Simulation summary

According to hybrid DFT (HSE06), Cs2SCl2Br4 [I4/mmm, #139] has a computed min. direct gap of 2.841 eV.
At the hybrid DFT (HSE06) level, Mg8SeTe7 [Pmm2] (+4.5% uniaxial strain along [010]) shows a computed min. direct gap of 2.913 eV, a reciprocal of the direction-averaged inverse hole effective mass of 0.453 m_0, a strain energy per atom of 7.416 meV/atom and a uniaxial tensile stress (negative in compression) of 1.595 GPa.
According to r2SCANh, Ac2SiI2 [P-3m1] (-2% biaxial strain in the (0001) plane) has a computed min. direct gap of 0.802 eV.
At the HSE06+D3(BJ) level, C2Cl16Si6 [P-1] (at 3 GPa) shows a computed min. direct gap of 5.800 eV.
According to PBE0@PBE, Ba2ZnWO6 [Fm-3m] (on the lattice of Sr2ZnWO6) has a computed min. direct gap of 5.703 eV.
At the hybrid DFT (HSE06) level, Al2SSe2 [Cc, #9] (constrained to the Ga2SSe2 lattice) shows a computed min. direct gap of 3.689 eV.
At the hybrid DFT (HSE06) level, Cu2GeS3 (copper germanium sulphide) [Imm2, #44] (remark: doubtful) shows a computed min. direct gap of 0.705 eV. In the lab, Cu2GeS3 (Cc) shows a band gap of 1.59 eV (exciton photoluminescence).
According to r2SCAN+D3(BJ), C4H4N6Te5 [P2_1/c, #14] has a computed min. direct gap of 0.673 eV.
According to hybrid DFT (HSE06), SrLi4As2 [R-3m, #166] has a computed min. direct gap of 2.125 eV.
At the vdW-DF-cx level, C7H9N [Fdd2, #43] shows a computed min. direct gap of 3.985 eV.
According to TPSSh, ordered GeS0.25Te0.75 [R3m, #160] (biaxially strained by +1% in the (0001) plane) has a computed min. direct gap of 0.627 eV.
At the HSE06+D3(BJ) level, C10H12N2 [P2_1/c, #14] shows a computed min. direct gap of 5.042 eV and a reciprocal of the direction-averaged inverse hole effective mass of 2.188 m_0.